PBEsol + SOC predicts that C15 Pt2Ca has a bulk resistivity at room temperature of 32 μΩ·cm. GGA-PBEsol predicts that CuNi [R-3m, No. 166] has a bulk resistivity at room temperature of 11 μΩ·cm. PBEsol + SOC predicts that IrTe2 [C2/m, No. 12] has a bulk resistivity at room temperature of 31 μΩ·cm. Measurements on IrTe2 (C2/m) find a resistivity of 120 μΩ cm (polycrystal, 300 K, PPMS resistivity). PBEsol + SOC gives SnRhLa [P-62m, No. 189] a bulk resistivity at room temperature of 100 μΩ·cm. r²SCAN gives Au3TiTe4 [P-43m] a bulk resistivity at room temperature of 150 μΩ·cm. r²SCAN predicts that CuHfSi2 [P4/nmm, No. 129] has a bulk resistivity at room temperature of 20 μΩ·cm. PBEsol + SOC gives Hf4BN3 [Pm-3m, No. 221] a bulk resistivity at room temperature of 19 μΩ·cm. PBEsol + SOC gives Ru3Ta [P-6m2, No. 187] a bulk resistivity at room temperature of 20 μΩ·cm.